{"compound": "ScInS2", "space_group": "P6_3/mmc", "system": "+0.5% biaxial strain in the (10-10) plane", "method": "DFT (r2SCAN)", "volume per atom [Å³ per atom]": 23}
{"compound": "RbMgIrCl6", "space_group": "P312", "method": "DFT (r2SCAN)", "remark": "doubtful", "electron effective mass m* [m_e]": 5.59}
{"compound": "Li2TiBr6", "space_group": "P-31m", "system": "on the lattice of Li2HfBr6", "method": "RS-DDH", "calculated energy band gap [eV]": 3.1}
{"compound": "Tl4MnHfF12", "space_group": "R-3m", "system": "at 6 GPa", "method": "DFT (PBEsol)", "length of lattice vector a [Å]": 5.723, "lattice parameter c [Å]": 27.90, "density [g cm⁻³]": 8.049, "mean nearest-neighbour distance [Å]": 2.107, "average Hf-site bond length (6 nearest neighbors) [Å]": 1.997}
{"compound": "RbKBa2P2", "space_group": "P-4m2", "method": "DFT (r2SCAN)", "compression modulus [GPa]": 25}
{"compound": "Ga2AlAs3", "space_group": "I-4m2", "method": "DFT (PBEsol)", "frequency of the lowest Γ-point optical mode (negative values denote imaginary frequencies) [cm^-1]": 71.70}
{"compound": "WTa3S8", "space_group": "P-6m2", "method": "rev-vdW-DF2", "average DOS within approximately ±0.4 eV of the Fermi level [states/eV per atom]": 0.494}
{"compound": "2H-TaS2", "space_group": "P63/mmc", "method": "rev-vdW-DF2", "heat of formation [eV per atom]": -1.2, "measured": "formation enthalpy -354 kJ/mol (powder, Kubaschewski's thermochemical tables)"}
{"compound": "In3TeS2", "space_group": "P-3m1", "method": "r2SCAN+D3(BJ)", "heat of formation [eV per atom]": -0.5}
{"compound": "Mo2VTe4", "space_group": "P-1", "method": "PBEsol+DMFT", "largest paramagnetic-state d-shell local moment at long times [μ_B]": 2.475, "largest instantaneous d-shell magnetic moment [μ_B]": 2.876}
{"compound": "Sn2Hg3Se2Te3", "space_group": "Imm2", "method": "DFT (PBEsol)", "volume per atom [Å³ per atom]": 27}
{"compound": "MnFe6Pd", "space_group": "Pmm2", "method": "PET-OMat-S (machine-learned potential)", "compression modulus [GPa]": 93}
{"compound": "CrGaSe3", "space_group": "P2_1/m", "system": "spins ferromagnetic", "method": "rev-vdW-DF2", "volume per atom [Å³ per atom]": 23, "measured": "CrGaSe3 (Pnma): volume 23.41 Å³/atom (diffraction)"}
{"compound": "PuSe2", "space_group": "P4/nmm", "method": "PET-OMat-S (machine-learned potential)", "volume per atom [Å³ per atom]": 23}
{"compound": "Hg5Se4Te", "space_group": "P3m1", "system": "-0.5% uniaxial strain along [0001]", "method": "DFT (r2SCAN)", "energy difference ΔE with respect to the unstrained lattice [meV atom⁻¹]": 0.148, "σ (uniaxial, tension positive) [GPa]": -0.297}
{"compound": "Al2CS", "space_group": "I-42d", "method": "PBEsol+D3", "modulus of rigidity (Hill average) [GPa]": 68.70, "Young's modulus (Voigt–Reuss–Hill average) [GPa]": 173.1, "stiffness matrix element C11 [GPa]": 178.9, "stiffness matrix element C12 [GPa]": 87.25, "stiffness matrix element C13 [GPa]": 92.80}
{"compound": "L12 Fe3Ga", "space_group": "Pm-3m", "method": "HISS", "remark": "doubtful: the cells may be in different spin or electronic states, so their differences needn't come from the stated change", "net magnetic moment μ [μB per atom]": 2.0}
{"compound": "CdSc2HfO6", "space_group": "P-6m2", "method": "mBEEF", "average DOS within approximately ±0.2 eV of the Fermi level [states/eV per atom]": 0.099}
{"compound": "AgNiSn", "space_group": "F-43m", "method": "rSCAN", "volume per atom [Å³ per atom]": 18}
{"compound": "ZrTaSi", "space_group": "P-62m", "method": "DFT-LDA", "volume per atom [Å³ per atom]": 17}
{"compound": "Sc3Hf2ZrIr6", "space_group": "Cmmm", "method": "BEEF-vdW", "average DOS within approximately ±0.4 eV of the Fermi level [states/eV per atom]": 0.613}
{"compound": "Sr2CrNbO6", "space_group": "C2/m", "system": "spins ferromagnetic", "method": "DFT (PBEsol)", "electron effective mass m* [m_e]": 0.56}
{"compound": "HfZrSTeSe2", "space_group": "Pm", "system": "-2.25% biaxial strain in the (100) plane", "method": "r2SCAN+D3(BJ)", "distance from tellurium to the furthest atom in its first coordination sphere [Å]": 2.889, "lattice strain perpendicular to the (100) planes [%]": 1.151}
{"compound": "Al2NP", "space_group": "R3m", "system": "at 8 GPa", "method": "DFT (r2SCAN)", "volume per atom [Å³ per atom]": 14}